First-principles data

Formula & System & experiment & Method & Remark & Highest-frequency Γ mode without LO–TO splitting [1/cm] \\
\hline
zinc blende cadmium telluride & biaxially strained by +0.75% in the (001) plane & unstrained CdTe (F-43m): highest zone-centre phonon = 141 cm⁻¹ (Raman scattering) & GGA-PBEsol & without LO-TO splitting & 142 \\